Computed values

[DFT (r2SCAN)] FLiBe (R-3, No. 148): lattice constant a = 13.278 Å, lattice constant c = 8.876 Å; vs lab value: a = 13.19, c = 8.87 Å (H1_3 type)
[vdW-DF-cx] W5B21 (P63/m, No. 176) (remark: in the model cell's axes, which needn't be the real crystal's): elastic constant C11 = 610 GPa, elastic constant C12 = 112 GPa, elastic constant C13 = 150 GPa, elastic constant C33 = 535 GPa, elastic constant C44 = 260 GPa, elastic constant C66 = 249 GPa
[CAM-B3LYP] rock-salt barium selenide, after r2SCAN+rVV10 structural relaxation: theoretical band gap = 5.56 eV; vs lab value: band gap = 3.7 eV
[B3LYP] corundum-type Ta2Mg4O9 (P-3c1, No. 165): formation energy = -3.14 eV/atom
[DFT (PBEsol)] B2 ZnTm: formation energy = -0.35 eV/atom
[r²SCANh] HgCr2Se4 (Fd-3m): net magnetic moment = 0.86 μB/atom; vs lab value: net moment = 0.857 μB/atom (give or take 0.1, at 2 K, by magnetometry, on a single crystal)
[rev-vdW-DF2] H-form phosphorus pentoxide: formation energy = -1.98 eV/atom; vs lab value: formation enthalpy = -2.209 eV/atom (hexagonal (H form), 298 K)
[DFT (PBE)] BaLiB9O15 (R-3c, No. 167): lattice constant c = 17.245 Å; vs lab value: a = 10.964, c = 17.033 Å (293 K, diffraction)
[r²SCAN0] omeiite (OsAs2): volume = 16.6 Å³/atom; vs lab value: volume = 16.82 Å³/atom (diffraction)
[optB86b-vdW] cesium chromate (Pnma, No. 62): formation energy = -2.22 eV/atom; vs lab value: formation enthalpy = -1429 kJ/mol, or -2.116 eV/atom (orthorhombic)
[SCAN] 1T-CrTe2 (P-3m1): spin moment of Cr = 2.97 μB
[revPBE+D3] spinel manganese ferrite (remark: D3 may have made this false): spin moment of Mn = 3.11 μB, spin moment of Fe = 3.62 μB; vs lab value: ordered moment = 4.6 μB (spinel, for Mn, 4.2 K, tetrahedral A-site average, about 81% Mn, rest Fe, neutron diffraction), ordered moment = 4.6 μB (spinel, for Fe, 4.2 K, octahedral B-site average, about 90% Fe, rest Mn, neutron diffraction)